WNI, 2D sheet
functional: DFT (PBEsol)
density of states within about 0.2 eV of the Fermi energy: 0.527 states/eV per atom

MoS2, 2D sheet, under an in-plane biaxial strain of -1.6%
functional: DFT (PBEsol)
ionisation energy: 5.86 eV

GeBi3SbTe7 (space group P3m1, #156), -2.25% (0001) biaxial strain
functional: rVV10
volume: 33.6 Å³/atom

LaScO3 (space group P3m1, #156)
functional: DFT-LDA
remark: doubtful: the cell is unstable against strain in DFT
elastic constant C11: 212.8 GPa
elastic constant C12: 171.5 GPa
elastic constant C13: 95.80 GPa
elastic constant C33: 163.1 GPa
elastic constant C44: 75.07 GPa

Mn2Pd3Ni3 (space group P-4m2, #115)
functional: DFT (PBE)
density of states within about 0.2 eV of the Fermi energy: 0.872 states/eV per atom
electron spin polarization in an energy window around EF: -33.41 %
highest spin moment of any atom: 3.748 μ_B

InAl5Sb6 (space group P31m, #157)
functional: DFT (PBE)
volume: 31.2 Å³/atom

YSc2Ga2N5 (space group Imm2, #44), uniaxial strain ε = -0.8% along [001]
functional: DFT-LDA
effective mass of electrons: 0.29 m_0

LaScTe3 (space group P3m1, #156)
functional: DFT-LDA
remark: doubtful
hole effective mass (harmonic mean over directions): 0.826 m_0

zinc-blende ZnS (space group F-43m)
functional: HSE06 hybrid DFT
computed direct band gap: 3.232 eV
experiment: band gap 3.7 eV (295 K, optical transmission)

MnP-type NiSi (space group Pnma, #62)
functional: r2SCAN meta-GGA
remark: without LO-TO splitting
highest-frequency Γ mode without LO–TO splitting: 413 1/cm
experiment: NiSi (Pnma): highest zone-centre phonon 398 cm⁻¹ (film, Raman scattering at room temperature)

Mn2Fe3Ni5 (space group P2/m, #10)
functional: DFT (PBE)
formation energy from the elements: -0.03 eV per atom

Sc4GeO8 (space group C2/m, #12), cell parameters taken from Ga4GeO8
functional: DFT-LDA
computed Eg: 3.54 eV

ZnHgAsBr (space group P3m1, #156)
functional: DFT (PBE)
formation energy from the elements: -0.30 eV per atom

SnGeSi4O12 (space group C2), -2% biaxial strain in the (001) plane
functional: DFT (PBE)
unit-cell edge length a: 14.13 Å
b-axis length: 4.881 Å
lattice parameter c: 9.084 Å
crystallographic density Dx: 3.335 g/cm3
average nearest-neighbor distance ⟨dNN⟩: 1.655 Å
min. Si–1NN distance: 1.624 Å

SnGe2N4 (space group Imma, #74), +2% biaxial strain parallel to (001), zero out-of-plane strain
functional: DFT (PBEsol)
hole effective mass (harmonic mean over directions): 0.713 m_0
E(ε) − E(0): 12.26 meV/atom
average in-plane normal stress (+ tensile, − compressive): 8.470 GPa

InGa2As3 (space group I-4m2, #119), +1.6% biaxial strain parallel to (001), zero out-of-plane strain
functional: RPBE
E(ε) − E(0): 4.723 meV/atom
average in-plane normal stress (+ tensile, − compressive): 1.692 GPa

MgZn5O6 (space group Cm, #8), -0.8% (001) biaxial strain
functional: r2SCAN meta-GGA
computed direct band gap: 1.524 eV

Fe3CoPdNi (space group P4mm, #99)
functional: DFT (PBEsol)
unit-cell edge length a: 2.623 Å
lattice parameter c: 10.19 Å
crystallographic density Dx: 9.275 g/cm3
average nearest-neighbor distance ⟨dNN⟩: 2.472 Å

AlN (space group Fm-3m, #225)
functional: PBE+D3(BJ)
remark: doubtful: it includes the strain energy of another functional's geometry
formation energy from the elements: -1.37 eV per atom
experiment: AlN (P63mc): formation enthalpy -76.1 kcal/mol (298 K, dissociation pressure)

AsCl3 (space group R-3), at 1 GPa
functional: rev-vdW-DF2
effective mass of electrons: 1.09 m_0

SnGe3SSe3 (space group Pm, #6), uniaxial strain ε = +2.4% along [010]
functional: DFT-LDA
computed Eg: 0.47 eV

Mo2Al (space group Fm-3m)
functional: WC
formation energy from the elements: 0.90 eV per atom

ordered NbSe0.5Te1.5, 2D sheet, +1.6% uniaxial strain along the shortest lattice vector, other dimensions fixed
functional: PW91
WF: 5.16 eV

Li2IrMoO6 (space group R-3)
functional: PET-OMat-S (machine-learned potential)
lowest ω_opt(Γ) (< 0 if imaginary): 66.42 1/cm